With PET-OMAD-S (machine-learned potential), we obtain for CsCl-type IrAl (at a pressure of 2 GPa) a volume per atom of 13.2 A^3/atom.
With GGA-PBE, we obtain for FeSnF$_{4}$ (Cmmm) a volume per atom of 15.9 A^3/atom.
With GGA-PBEsol, we obtain for GeSi$_{2}$C$_{2}$Sn (P3m1) (+0.8% [11$\bar{2}$0] uniaxial strain) a volume per atom of 15.4 A^3/atom.
With DFT-LDA, we obtain for InGaSe$_{2}$ (R3m) (+1.2% [11$\bar{2}$0] uniaxial strain) a volume per atom of 25.9 A^3/atom.
Calculations on ZnHgSeTe (P3m1) with GGA-PBE yield a volume per atom of 30.1 A^3/atom.
Calculations on Pd$_{2}$Co$_{3}$ (R$\bar{3}$m) (-0.8% isotropic strain within the (001) plane) with MEAM (force field) yield a volume per atom of 12.6 A^3/atom.
With GGA-PBEsol, we obtain for HfSn$_{3}$O$_{8}$ (Cmmm) a volume per atom of 12.3 A^3/atom.
Calculations on orthorhombic tungsten phosphide with GGA-PBEsol yield a volume per atom of 14.3 A^3/atom. Experimentally, WP (Pnma) has a volume of 14.39 Å³/atom (diffraction).
Calculations on GaAlPSb (Pmm2) with MACE-MPA-0 (machine-learned potential) yield a volume per atom of 24.8 A^3/atom.
Calculations on gold with PBE+D3(BJ) yield a volume per atom of 17.5 A^3/atom. When Au (Fm-3m) is measured, the volume is 16.96 Å³/atom (diffraction).
Calculations on SnSiGe$_{2}$ (P3m1) with MACE-MPA-0 (machine-learned potential) yield a volume per atom of 25.4 A^3/atom.
Calculations on cadmium oxide (P4$_{2}$/mnm) with GGA-PBEsol yield a volume per atom of 17.0 A^3/atom. When CdO (Fm-3m) is measured, the volume is 12.95 Å³/atom (diffraction).
Calculations on Mn3AlC (Pm-3m) (-0.8% uniaxial strain along [110]) with GGA-PBE yield a volume per atom of 10.9 A^3/atom.
Calculations on ilmenite lithium niobate (-1.5% isotropic strain within the (0001) plane) with PET-OMAD-S (machine-learned potential) yield a volume per atom of 10.8 A^3/atom. As measured, unstrained LiNbO3 (R-3) has a volume of 11.26 Å³/atom (diffraction).
Calculations on TiVO$_{4}$ (I$\bar{4}$m2) with PET-OMat-S (machine-learned potential) yield a volume per atom of 11.6 A^3/atom.
With PET-OMAD-S (machine-learned potential), we obtain for copper (+3% isotropic strain within the (110) plane) a volume per atom of 11.8 A^3/atom. In experiments on unstrained Cu (Fm-3m), the volume is 11.60 Å³/atom (diffraction).
With r²SCAN, we obtain for InBAs$_{2}$ (P$\bar{4}$m2) (+1.5% isotropic strain within the (001) plane) a volume per atom of 20.7 A^3/atom.
Calculations on K$_{3}$ScI$_{6}$ (Fm$\bar{3}$m) with GGA-PBE yield a volume per atom of 48.4 A^3/atom.
With SevenNet-l3i5 (machine-learned potential), we obtain for Sr$_{2}$HfZrO$_{6}$ (P4/mmm) (at a pressure of 2.5 GPa) a volume per atom of 14.3 A^3/atom.
Calculations on CdHgS$_{2}$ (P3m1) with SevenNet-l3i5 (machine-learned potential) yield a volume per atom of 26.7 A^3/atom.
With MACE-MPA-0 (machine-learned potential), we obtain for TiTaWVC$_{2}$ (Pm) (+1.5% [100] uniaxial strain) a volume per atom of 12.7 A^3/atom.
With GGA-PBE, we obtain for yttrium monosilicide (Pm$\bar{3}$m) a volume per atom of 22.1 A^3/atom.
Calculations on Ti$_{8}$Al$_{2}$C$_{3}$N$_{3}$ (P3m1) with PET-OMat-S (machine-learned potential) yield a volume per atom of 11.8 A^3/atom.
Calculations on TiMoSi$_{4}$ (F222) (+1.5% [001] uniaxial strain) with GGA-PBE yield a volume per atom of 13.9 A^3/atom.
With r²SCAN, we obtain for aluminum sulfide (Cc) a volume per atom of 21.9 A^3/atom.
Calculations on PtCuGa (F$\bar{4}$3m) with MACE-MPA-0 (machine-learned potential) yield a volume per atom of 16.1 A^3/atom.
With PBE+D4, we obtain for NaCuInS$_{3}$ (Imm2) (remark: doubtful: the cell isn't fully relaxed) a volume per atom of 19.7 A^3/atom.
Calculations on TiNb2CN2 (I4mm) (-0.8% uniaxial strain along [001]) with PET-OMat-S (machine-learned potential) yield a volume per atom of 10.7 A^3/atom.
With r²SCAN, we obtain for In4P3As (Amm2) a volume per atom of 26.4 A^3/atom.
With GGA-PBE, we obtain for HfZr$_{2}$NbO$_{8}$ (Pmm2) (+1.2% isotropic strain within the (001) plane) a volume per atom of 11.5 A^3/atom.
Calculations on ruthenium tetraboride (Pnnm) (+1.2% [100] uniaxial strain) with GGA-PBE yield a volume per atom of 8.3 A^3/atom.
Calculations on Pb$_{2}$HfTiO$_{6}$ (P4mm) with PBE+U yield a volume per atom of 13.9 A^3/atom.